DFT results

FeRb2F5 (space group P4/mmm, no. 123), +3% [001] uniaxial strain by TASK → net magnetic moment μ 0.00 μB per atom
NbTaSi3C5 (space group P3m1, no. 156), -1% [1-100] uniaxial strain by r2SCAN → N(E) within ~0.2 eV of E_F 0.316 states/eV per atom, strain energy E_s 1.448 meV per atom, σ (uniaxial, tension positive) -3.725 GPa
ZnCuPdSr (space group R3m, no. 160), using the SrNiCuZn cell parameters by TASK → N(E) within ~0.2 eV of E_F 0.306 states/eV per atom, Fermi velocity averaged over the Fermi surface 7.713 10⁵ m/s
Co10WNb (space group P312, no. 149), pressure: 1.5 GPa by PBEsol → N(E) within ~0.4 eV of E_F 1.344 states/eV per atom, spin polarisation in the vicinity of the Fermi level -26.11 %, largest atomic spin magnetic moment 1.032 Bohr magnetons
Hg5ZnS2Te4 (space group P3m1, no. 156) by PBEsol → ρ_calc 7.499 g/cm³, mean NN distance 2.654 Å, lattice parameter a 4.406 Å, length of lattice vector c 21.64 Å, average distance from the Zn site to its 4 nearest neighbors 2.656 Å
EuHCl (space group P4/nmm, no. 129), -0.5% [110] uniaxial strain by MVS → calculated band-gap energy 0.58 eV
double perovskite WCa3O6, +2.4% [100] uniaxial strain by PBEsol → mean atomic volume 12.9 Å3/atom [measured: unstrained WCa3O6 (P21/c): volume = 12.91 Å³/atom (diffraction)]
Sc2H2FBr3 (space group P3m1, no. 156) by LDA → calculated band-gap energy 2.78 eV
PbCaK2I6 (space group Fm-3m, no. 225), using the K2CaPbBr6 cell parameters by PBEsol+D3(BJ) → m_h* (harmonic average over directions) 0.860 m0
PtFeBaP2 (space group F222, no. 22) by HSE12 → net magnetic moment μ 0.00 μB per atom
WO3 (space group R-3c, no. 167) by PET-MAD-S 1.6 (machine-learned potential) → mean atomic volume 13.3 Å3/atom [measured: WO3 (P21/c): volume = 13.22 Å³/atom (diffraction)]
NiCaN (space group P4/mmm, no. 123) by r2SCAN → lattice parameter a 3.566 Å, length of lattice vector c 3.512 Å, ρ_calc 4.192 g/cm³, mean NN distance 2.011 Å, minimum distance from Ca to its nearest neighbors 2.522 Å, distance from calcium to the furthest atom in its first coordination sphere 2.522 Å
α-CF4 (space group C2/c, no. 15), pressure: 1.5 GPa by HSE06+D3 → lattice parameter a 8.218 Å, lattice parameter b 4.096 Å, length of lattice vector c 7.953 Å, ρ_calc 2.492 g/cm³, mean NN distance 1.324 Å, minimum distance from C to its nearest neighbors 1.324 Å [measured: CF4 (C2/c): a = 8.435, b = 4.32, c = 8.48 Å (diffraction, on the paper's own axes)]
BaMgAgGa2 (space group F222) by PBEsol → mean atomic volume 23.6 Å3/atom
Fe3Au8 (space group C2/m), spins ferromagnetic by mBEEF → spin polarisation in the vicinity of the Fermi level -49.56 %, largest atomic spin magnetic moment 3.386 Bohr magnetons
InB3N2As2 (space group Pmm2, no. 25) by HSE06 → calculated band-gap energy 0.44 eV
Mn2WGe (space group P4/mmm, no. 123), +1.5% (001) biaxial strain by SCAN → N(E) within ~0.2 eV of E_F 0.279 states/eV per atom, Fermi velocity averaged over the Fermi surface 4.340 10⁵ m/s, strain energy E_s 8.547 meV per atom, mean biaxial stress (tension positive) 7.412 GPa
ScSbS (space group P4/nmm, no. 129) by PET-OMat-S (machine-learned potential) (remark: without LO-TO splitting) → maximum zone-center phonon frequency (no LO-TO splitting) 286 cm^-1
PbSi6CGe6 (space group Cm, no. 8), +1% (001) biaxial strain by r2SCAN → distance from silicon to the furthest atom in its first coordination sphere 2.445 Å, out-of-plane strain normal to (001) -0.374 %
Zr2As2Te (space group Immm, no. 71) by PBEsol → mean atomic volume 24.9 Å3/atom
Lu2OS2 (space group P2_1/c, no. 14) by PBEsol (remark: doubtful) → average electron effective mass 1.55 m0
C19H14F6N2 (space group P-1, no. 2), pressure: 0.5 GPa by rVV10 → mean atomic volume 9.6 Å3/atom [measured: C19H14F6N2 (P-1) at ambient pressure: volume = 10.38 Å³/atom (90 K, diffraction)]
CuInLaTeSe2 (space group Pm, no. 6) by HSE06 → calculated band-gap energy 0.00 eV
CuSrSeF (space group P4/nmm, no. 129), +0.75% (001) biaxial strain by r2SCAN → optical transition energy (median) 6.054 eV, strain energy E_s 0.563 meV per atom, mean biaxial stress (tension positive) 0.766 GPa